Computed values

Compound	Symmetry	Case	Method	Remark	Result	measured
LaAuSb	P3m1	-	revTPSS	doubtful: it includes the strain energy of another functional's geometry	formation enthalpy -0.91 eV atom⁻¹	-
rhombohedral intermetallic Y2Ru3Ni	R-3m	-	HSE06 hybrid DFT	doubtful: it includes the strain energy of another functional's geometry	formation enthalpy -0.37 eV atom⁻¹	-
triclinic CsK3H4O4	P1	-	DFT (PBEsol)	-	ε∞ (isotropic average) 2.718; directionally averaged long-wavelength refractive index 1.649	-
tetragonal magnesium cobalt germanide (MgCoGe)	P4/nmm	+1.5% biaxial strain in the (001) plane	optPBE-vdW	-	mean atomic volume 15.9 Å³/atom	-
rhombohedral scandium indium aluminum nitride (ScInAl2N4)	R3m	+0.5% biaxial strain in the (0001) plane	r2SCAN meta-GGA	-	calculated minimum direct energy gap 2.876 eV	-
hexagonal lutetium gold oxide (LuAuO2)	P63/mmc	-	r2SCAN meta-GGA	doubtful: two programs disagree under PBEsol	birefringence (ne − no) -0.148	-
tetragonal intermetallic InPtPd2	P4/mmm	-	r2SCAN meta-GGA	-	near-Fermi-level density of states (DOS, window half-width ≈ 0.2 eV) 0.722 states/eV per atom; average band velocity magnitude at EF 3.951 10⁵ m/s; free-carrier plasma energy averaged over all directions 5.280 eV; ħω_p,ab 5.042 eV; Drude plasma energy ħω_p along the c axis 5.726 eV; orientationally averaged ρλ figure of merit 10.32 10⁻¹⁶ Ω m²	-
orthorhombic Na4Ag2Br3Cl3	Amm2	-	r2SCAN meta-GGA	-	average bond length from Br to its 6 closest atoms 2.893 Å	-
MgCo5	P-62m	on the lattice of MgRh5	DFT (PBEsol)	doubtful: a control may not isolate what it is meant to, or may not be quite as described	net spin moment 1.40 μ_B/atom	-
orthorhombic BaFBr	Pnma	-	r2SCAN meta-GGA	-	lowest Γ-point phonon frequency excluding acoustic modes (imaginary reported as negative) 17.87 cm^-1; ε∞ (isotropic average) 2.597; directionally averaged long-wavelength refractive index 1.612	BaFBr (P4/nmm): refractive index 1.724 (powder, at 589 nm, along c, grain immersion in white light)
orthorhombic Li2SnGeSe2S2	Fmm2	-	HSE06 hybrid DFT	-	lowest Γ-point phonon frequency excluding acoustic modes (imaginary reported as negative) 52.60 cm^-1	-
CuMn2As2O8	P-1	-	DFT (PBEsol)	-	mean atomic volume 12.5 Å³/atom	-